Computed values

monoclinic KNaPuSe<sub>3</sub> (P2<sub>1</sub>/m, No. 11)
functional: r²SCAN+rVV10
mean Bader basin volume (K): 20.8 Å³
mean Bader basin volume (Na): 10.1 Å³
mean Bader basin volume (Pu): 20.6 Å³
mean Bader basin volume (Se): 39.0 Å³

orthorhombic Y<sub>4</sub>SnAsS<sub>2</sub> (Imma, No. 74)
functional: r2SCAN meta-GGA
interband ε2 (3 eV): 8.7
interband ε2 (5 eV): 7.0

monoclinic TlRhBr<sub>6</sub> (C2/m, No. 12)
functional: r²SCAN+rVV10
energy above hull: 68 meV/atom
cohesive energy: 2.64 eV/atom
density: 4.93 g/cm³
formation energy with spin-orbit coupling: -0.491 eV/atom

monoclinic Y<sub>5</sub>Au<sub>2</sub> (C2/c, No. 15)
functional: r2SCAN meta-GGA
volume: 28 Å³/atom

hexagonal Hf<sub>2</sub>IrAl<sub>3</sub> (P6<sub>3</sub>/mmc, No. 194)
functional: r2SCAN meta-GGA
reflectance (450 nm): 43 %
reflectance (550 nm): 50 %
reflectance (633 nm): 53 %
reflectance (650 nm): 54 %

monoclinic CaPt<sub>6</sub>B<sub>3</sub> (Cm, No. 8)
functional: r2SCAN meta-GGA
electrons per atom (filled shells, Pt 5d): 8.9
band centre from the Fermi level (filled shells, Pt 5d): -3.97 eV
electrons per atom (filled shells, B 2p): 2.5
band centre from the Fermi level (filled shells, B 2p): -5.17 eV

tetragonal LiCaAl<sub>3</sub>N<sub>4</sub> (I4<sub>1</sub>/a, No. 88)
functional: r²SCAN + SOC
valence spin splitting: 0.00 meV
valence spin splitting coefficient α: 0.00 eV Å
conduction spin splitting: 0.00 meV
conduction spin splitting coefficient α: 0.00 eV Å

C14H12BrN5O2 (P-1)
functional: r²SCAN+rVV10
mean Bader charge (C): 0.48 e
mean Bader charge (H): 0.24 e
mean Bader charge (O): -1.23 e
mean Bader charge (N): -1.27 e
mean Bader charge (Br): -0.75 e

triclinic CsCuMnBr<sub>6</sub> (P1, No. 1)
functional: r²SCAN+U+rVV10
hole mass (at 7° from [101]): 3.3 m_e
hole mass (at 5° from [10−1]): 4.5 m_e
hole mass (normal to the ac plane): 32 m_e

LaTa2Fe9 (R-3m)
functional: r2SCAN meta-GGA
electrons per atom (filled shells, La 5d): 2.8
band centre from the Fermi level (filled shells, La 5d): -2.69 eV
electrons per atom (filled shells, La 4f): 0.3
band centre from the Fermi level (filled shells, La 4f): -1.69 eV
electrons per atom (filled shells, Ta 5d): 4.0
band centre from the Fermi level (filled shells, Ta 5d): -2.68 eV

Ac2PH2Cl (P-3m1)
functional: r2SCAN meta-GGA
field gradient Vzz (Ac): 27.8 ×10²¹ V/m²
field gradient's asymmetry (Ac): 0.00
field gradient Vzz (P): -0.29 ×10²¹ V/m²
field gradient's asymmetry (P): 0.00
field gradient Vzz (H): -0.29 ×10²¹ V/m²
field gradient's asymmetry (H): 0.00

orthorhombic Cs<sub>2</sub>MoOS<sub>3</sub> (Pnma, No. 62)
functional: r²SCAN+rVV10
volume: 30 Å³/atom
measured: volume 30.89 Å³/atom (diffraction)